Simulation summary

We ran r2SCAN on RuMoN2 (P3m1) (remark: doubtful: it includes the strain energy of another functional's geometry) and found that its ΔH_f is 0.0 eV per atom.
We ran PBEsol on aphthitalite (K1.5Na0.5SO4) (biaxially strained by +1.2% in the (10-10) plane) (remark: without LO-TO splitting) and found that its highest-frequency Γ mode without LO–TO splitting is 1155 cm⁻¹.
We ran LDA on Mg2Cd4S3Se3 (P3m1) (at 4 GPa) and found that its electron effective mass is 0.13 m0.
When SiPb (P6_3mc, No. 186) (under an applied pressure of 2 GPa) is calculated with LDA, the volume per atom is 28 Å3/atom.
We ran PW91 on GaBP2 (R3m, No. 160) and found that its computed minimum direct band gap is 0.793 eV.
We ran r2SCAN on 2H-gallium antimonide (ε = +2.4% along [11-20], all other strain components zero) and found that its frequency of the lowest Γ-point optical mode (negative values denote imaginary frequencies) is 38.74 cm⁻¹.
We ran PBEsol on Ga3AlN2P2 (P3m1) and found that its unit-cell edge length a is 3.502 Å, its unit-cell parameter c is 11.66 Å, its density ρ is 4.375 g/cc, its average nearest-neighbor distance is 2.049 Å, its minimum distance from P to its nearest neighbors is 2.255 Å and its longest P bond length in the first coordination shell is 2.349 Å.
When BiGaFe3Y (P-6m2, No. 187) (-1.5% [1-100] uniaxial strain) is calculated with PBEsol, the unit-cell edge length a is 5.340 Å, the unit-cell parameter c is 4.074 Å, the density ρ is 8.747 g/cc, the average nearest-neighbor distance is 2.576 Å, the minimum distance from Y to its nearest neighbors is 3.060 Å and the longest Y bond length in the first coordination shell is 3.394 Å.
We ran r2SCAN on HfSnS4 (P-3m1) (+0.8% uniaxial strain along [11-20]) (remark: doubtful) and found that its electron effective mass is 0.47 m0.
When MnPtNi2 (P2/m) is calculated with SevenNet-0 (machine-learned potential), the ΔH_f is -0.1 eV per atom.
We ran PBE+D3 on fluorite-type SiO2 (Fm-3m) and found that its total-energy difference E − E_C2/c is 1144 meV per atom.
When Hf2ScKO6 (Amm2, No. 38) (keeping the KScTi2O6 lattice) is calculated with r2SCAN0, the computed bandgap energy is 6.5 eV.
We ran PBE on Ta2CdZnO7 (Imma, No. 74) and found that its electron effective mass is 0.31 m0.
We ran PBE+U on V6CoCr2O18 (P-1, No. 2) and found that its unit-cell edge length a is 4.871 Å, its b is 7.264 Å and its unit-cell parameter c is 9.002 Å.
We ran SCC-DFTB (tight binding) on R8 silicon (biaxially strained by +1% in the (0001) plane) and found that its volume per atom is 18 Å3/atom. As measured, unstrained Si (Fd-3m) has a volume of 20.02 Å³/atom (298 K, diffraction).
When wurtzite AlN (P63mc) (+3% uniaxial strain along [11-20]) is calculated with MEAM (force field), the elastic strain energy is 3.194 meV per atom and the uniaxial stress (tension positive) is 2.713 GPa.
When a free-standing 2D crystal of PtHfS2Te2 is calculated with LDA, the computed bandgap energy is 0.0 eV.
We ran PBE on WZnO3 (C2/m, No. 12) and found that its Hill-averaged shear modulus G_H is 48.89 GPa, its E_Hill is 132.8 GPa, its ν_VRH is 0.358, its longitudinal wave velocity of the polycrystalline aggregate is 5.116 km/s, its polycrystalline transverse sound velocity is 2.404 km/s and its Debye temperature from elastic constants is 355.2 K.
We ran r2SCANh on ordered W0.5Mo0.5Se2 (P-6m2, No. 187) (biaxially strained by +2.4% in the (0001) plane) and found that its computed minimum direct band gap is 1.684 eV. Experimentally, unstrained W0.5Mo0.5Se2 (alloy, P63/mmc) has a smallest direct gap of 1.56 eV (optical absorption at room temperature).
When SnSi3Ge4 (P-43m) is calculated with GFN1-xTB (tight binding), the volume per atom is 24 Å3/atom.
We ran PBE+D3(BJ) on SnMgO2 (P4mm) (at 4 GPa) and found that its volume per atom is 15 Å3/atom.
We ran PBE on ordered Hf0.25Zr0.75O2 (P-4m2, No. 115) (+1.6% [110] uniaxial strain) and found that its volume per atom is 12 Å3/atom.
When ordered W0.5Mo0.5Se1.5Te0.5 (P3m1, No. 156) is calculated with LDA, the computed minimum direct band gap is 1.004 eV.
We ran r2SCAN on a free-standing 2D crystal of ordered MoS1.5Te0.5 (in-plane ε_xx = ε_yy = -3%) and found that its valence band maximum below the vacuum level is 5.2 eV.